First-principles data

We ran DFT (PBEsol) on Li2AgF3 in P-3m1 and found that its theoretical band gap is 2.03 eV. When CuInSSe in R3m (+1% uniaxial strain along [11-20]) is calculated with DFT (PBE), the lattice parameter c is 20.08 Å, the mass per unit volume is 5.094 g/cc, the mean nearest-neighbor separation is 2.447 Å, the smallest first-neighbour distance of selenium is 2.662 Å and the average transverse strain is -0.318 %. We ran DFT (PBEsol) on Ti3Cr3S in Cm and found that its DOS within ~0.2 eV of EF is 0.754 states/eV per atom. We ran DFT (PBEsol) on Hf2ZrSe4Te2 in C2/m (biaxial ε∥ = +3.6%, (100) plane) and found that its theoretical band gap is 0.00 eV. As measured, unstrained Bi2Te2Se (kawazulite, R-3m) has a density of 8.08 g/cm³ (calculated from X-ray cell). As measured, unstrained Bi2Te2Se (tetradymite-type, ordered Te/Se layers, R-3m) has a = 4.307, c = 30.051 Å (300 K, hexagonal setting, powder XRD). When Bi2Te2Se in R-3m (-3% biaxial strain in the (0001) plane) is calculated with PBE+D3(BJ), the length of lattice vector a is 4.169 Å, the lattice parameter c is 30.74 Å, the mass per unit volume is 8.097 g/cc, the mean nearest-neighbor separation is 3.034 Å, the smallest first-neighbour distance of selenium is 3.060 Å and the maximum first-shell Se–neighbour separation r_max is 3.060 Å. When Cu2GaAlS4 in I-4 (biaxial ε∥ = +0.75%, (001) plane) is calculated with DFT (PBE), the strain along the (001) plane normal is -0.886 %. When ScGaN2 in P3m1 (sheared by +5.4% between the [11-20] and [0001] axes) is calculated with B3LYP, the theoretical minimum direct band gap is 3.991 eV. When Mg3Zn3Al4N8 in C2 (+3% uniaxial deformation along [010], cell otherwise fixed) is calculated with r2SCAN meta-GGA (remark: doubtful), the direction-averaged hole mass mh (harmonic mean) is 1.199 m0. We ran MEAM (force field) on Fe6Co in C2/m (-1.5% strain applied along the [001] axis) and found that its cell volume per atom is 11.6 Å³ per atom. When β-disodium disulfide (biaxial ε∥ = -3%, (11-20) plane) is calculated with PBE+D3, the theoretical minimum direct band gap is 1.237 eV. We ran WC on FePtGe2 in P21 (biaxial ε∥ = -2.4%, (001) plane) and found that its net magnetic moment μ is 0.00 Bohr magnetons per atom. We ran DFT (PBEsol) on InVSe4 in P21/c (-0.5% uniaxial strain along [010]) and found that its DOS within ~0.4 eV of EF is 0.529 states/eV per atom, its degree of spin polarisation around EF is 13.00 %, its highest spin moment of any atom is 1.463 Bohr magnetons, its strain energy Es is 0.210 meV per atom and its uniaxial tensile stress (negative in compression) is -0.595 GPa. We ran GFN1-xTB (tight binding) on Ge3C2 in Cm (biaxial ε∥ = +0.75%, (001) plane) (remark: doubtful: it relaxed to a cell whose proportions differ from the given one's by over 8%) and found that its DOS within ~0.2 eV of EF is 0.152 states/eV per atom, its strain energy Es is 0.759 meV per atom and its average in-plane stress (tensile positive) is 1.043 GPa. We ran DFT (PBEsol) on GeSi2N4 in P21/m (biaxial ε∥ = -2.4%, (001) plane) and found that its cell volume per atom is 10.9 Å³ per atom. We ran revTPSS on K2TaBiO6 in P4/mmm (under an applied pressure of 10 GPa) (remark: doubtful) and found that its DOS within ~0.2 eV of EF is 0.069 states/eV per atom. We ran r2SCAN meta-GGA on PtCo3GeSi3 in Pm (+1.2% biaxial strain in the (001) plane) and found that its cell volume per atom is 12.9 Å³ per atom. We ran r2SCAN meta-GGA on TaNbO5 in Pm (+1% biaxial strain in the (001) plane) (remark: doubtful) and found that its effective mass of electrons is 0.47 m0. We ran MACE-MPA-0 (machine-learned potential) on BiFe2AlO6 in R3 (remark: without LO-TO splitting) and found that its top zone-centre optical mode is 579 cm⁻¹. We ran DFT (PBEsol) on Cu2InAlO4 in R-3m (+3% uniaxial strain along [0001]) and found that its length of lattice vector a is 3.028 Å, its lattice parameter c is 35.60 Å, its mass per unit volume is 5.867 g/cc, its mean nearest-neighbor separation is 1.923 Å, its smallest first-neighbour distance of copper is 1.872 Å and its maximum first-shell Cu–neighbour separation r_max is 1.883 Å. We ran vdW-DF-cx on Ba2TiTaO6 in P4/mmm ((001) in-plane biaxial strain of -2.25%, no out-of-plane cell relaxation) and found that its DOS within ~0.2 eV of EF is 0.195 states/eV per atom, its strain energy Es is 20.60 meV per atom and its average in-plane stress (tensile positive) is -11.83 GPa. When In4Ga4SSe7 in P3m1 (+0.75% biaxial strain in the (0001) plane) is calculated with SevenNet-l3i5+D3(BJ) (machine-learned potential), the strain energy Es is 0.833 meV per atom and the average in-plane stress (tensile positive) is 0.655 GPa. We ran DFT (PBEsol) on Zn2SeTe in P-4m2 (biaxial ε∥ = +1%, (100) plane) and found that its strain energy Es is 1.245 meV per atom and its average in-plane stress (tensile positive) is 1.068 GPa. When Sb2SeTe2 in R3m is calculated with PBE+D3(BJ), the length of lattice vector a is 4.194 Å, the lattice parameter c is 29.10 Å, the mass per unit volume is 6.492 g/cc and the mean nearest-neighbor separation is 2.954 Å. When Li2AuGe in F-43m (+1.6% uniaxial strain along [001], other dimensions held) is calculated with DFT (PBEsol), the DOS within ~0.2 eV of EF is 0.260 states/eV per atom, the avg. Fermi velocity vF is 9.614 10⁵ m/s, the strain energy Es is 0.773 meV per atom and the uniaxial tensile stress (negative in compression) is 1.357 GPa. When TaZn3 in Pm-3m is calculated with DFT (PBEsol), the C44 is 103.4 GPa, the Poisson's ratio (Hill) is 0.267, the aggregate compressional wave velocity VP is 4.882 km/s, the vt (polycrystal) is 2.752 km/s and the Debye temperature from elastic constants is 373.9 K. When wurtzite indium monoantimonide (+1.5% strain applied along the [1-100] axis) is calculated with DFT-LDA, the strain energy Es is 1.342 meV per atom and the uniaxial tensile stress (negative in compression) is 0.884 GPa. In the lab, SiO2 (phase not stated) shows a band gap of 9.0 eV (300 K). We ran PBE+D3 on SiO2 in P6222 and found that its theoretical band gap is 5.52 eV. When Ba2OsAlO6 in Fm-3m is calculated with DFT (PBEsol) (remark: not the ground state), the DOS within ~0.2 eV of EF is 0.294 states/eV per atom, the degree of spin polarisation around EF is 17.17 %, the Hill shear modulus is 98.09 GPa, the E_Hill is 247.6 GPa, the C11 is 267.8 GPa and the C12 is 126.0 GPa. Experimentally, LaTe (Fm-3m) has a formation enthalpy of -279.2 kJ/mol (298 K, Knudsen effusion mass spectrometry). We ran DFT (PBEsol) on rock-salt lanthanum monotelluride in Fm-3m and found that its ΔHf is -1.56 eV/atom. When a sheet of SnSSe (uniaxially strained in-plane by -1.5%, normal to a shortest lattice vector) is calculated with r2SCAN meta-GGA, the theoretical band gap is 1.08 eV. When CoAuSb4 in C2/m is calculated with DFT-LDA, the DOS within ~0.2 eV of EF is 0.588 states/eV per atom. We ran r2SCAN meta-GGA on Nb3AsP2 in C2 and found that its ΔHf is -1.00 eV/atom.